First-principles data

r2SCAN+D3(BJ)-ATM run on CdSbSe2Cl in C2/m finished: volume per atom = 26.4 A^3/atom
SevenNet-0 (machine-learned potential) run on Ba2Au2Sn in C2/c, No. 15 finished: volume per atom = 31.6 A^3/atom
PBEsol run on Hf8Co4SnSb3 in Cm, No. 8 finished: volume per atom = 18.8 A^3/atom
PBEsol run on RbCuInF6 in P-31c, No. 163 finished: volume per atom = 17.6 A^3/atom
r2SCAN run on VCrIr6 in P4/mmm, No. 123 finished: volume per atom = 13.8 A^3/atom
r2SCAN run on lanthanum lutetium oxide (LaLuO3) in P3m1, No. 156, (11-20) plane strained biaxially by +1.6% finished: volume per atom = 14.8 A^3/atom
PET-OMAD-S (machine-learned potential) run on ordered Zr0.5Ti0.5WC2 in C2/m, No. 12 finished: volume per atom = 10.7 A^3/atom
r2SCAN+D3(BJ) run on fcc Ar in Fm-3m, at 3 GPa finished: volume per atom = 27.2 A^3/atom
r2SCAN run on A15 V3Sn in Pm-3n, No. 223 finished: volume per atom = 15.1 A^3/atom; vs observed: volume = 15.35 Å³/atom (diffraction)
r2SCAN run on RhFeNi2O6 in R3, R3 order with 50% unlike pairs finished: volume per atom = 9.7 A^3/atom
MACE-MPA-0+D3(BJ) (machine-learned potential) run on ordered CdSnP0.5Sb1.5 in C2, No. 5, (001) plane strained biaxially by -2.4% finished: volume per atom = 31.1 A^3/atom
PBEsol run on Ge3Se4 in C2/m, No. 12 finished: volume per atom = 22.3 A^3/atom
optB88-vdW run on L12 CoPt3 finished: volume per atom = 14.7 A^3/atom; vs observed: volume = 14.06 Å³/atom (diffraction)
PET-OMat-S (machine-learned potential) run on Nb6Fe7 in R-3m, No. 166, at a pressure of 8 GPa finished: volume per atom = 13.5 A^3/atom
r2SCAN+rVV10 run on C10H3Br2Cl2IN2 in P1, No. 1, at a pressure of 1 GPa finished: volume per atom = 15.1 A^3/atom; vs observed: C10H3Br2Cl2IN2 (P1) at ambient pressure: volume = 16.71 Å³/atom (110 K, diffraction)
PBEsol run on PbB2SnO6 in R-3, No. 148 finished: volume per atom = 12.1 A^3/atom
PET-OMat-S (machine-learned potential) run on ordered Hf0.5Zr0.5NiAuAl in P3m1, No. 156 finished: volume per atom = 16.6 A^3/atom
HSE06 run on Mg2SnCdSe4 in C2/m, No. 12 finished: volume per atom = 22.8 A^3/atom
PBEsol run on CoRhAs2 in P-3m1, No. 164 finished: volume per atom = 14.5 A^3/atom
r2SCAN run on ordered Ba0.5Ca0.5SnO3 in P4/mmm, No. 123 finished: volume per atom = 13.6 A^3/atom
LDA run on ordered In0.5Ga0.5Sb in R-3m, No. 166 finished: volume per atom = 24.8 A^3/atom
r2SCAN run on BeMg3SeTe3 in Amm2, No. 38 finished: volume per atom = 28.9 A^3/atom
HSE06+D3 run on C20H16Br2 in P-1, No. 2, at a pressure of 1.5 GPa finished: volume per atom = 9.6 A^3/atom; vs observed: C20H16Br2 (P-1) at ambient pressure: volume = 10.60 Å³/atom (133 K, diffraction)
r2SCAN+rVV10 run on FeGe2C6P6 in P-31m, No. 162 finished: volume per atom = 19.0 A^3/atom
rev-vdW-DF2 run on TiMoS2Te2 in P-6m2, No. 187 finished: volume per atom = 21.5 A^3/atom
MS-B86bl run on Ru2AgCu5 in P3m1, No. 156, ε_[0001] = -3%, uniaxial finished: volume per atom = 12.7 A^3/atom
PBEsol run on Cu6CoNi in P-6m2, No. 187 finished: volume per atom = 11.1 A^3/atom
rVV10 run on xenon (Xe) in P6_3/mmc, No. 194, (0001) plane strained biaxially by -2.4% finished: volume per atom = 52.2 A^3/atom
r2SCAN run on OsRuFe2P4 in Pm, No. 6 finished: volume per atom = 12.4 A^3/atom
PET-MAD-S 1.6 (machine-learned potential) run on zinc oxide (ZnO) in P3m1, No. 156 finished: volume per atom = 11.8 A^3/atom; vs observed: ZnO (P63mc): volume = 11.90 Å³/atom (293 K, diffraction)
MACE-MPA-0 (machine-learned potential) run on PtPdGeSi in P4mm, No. 99 finished: volume per atom = 15.2 A^3/atom
PBEsol run on samarium disulfide (SmS2) in P2_1/c, No. 14 finished: volume per atom = 20.3 A^3/atom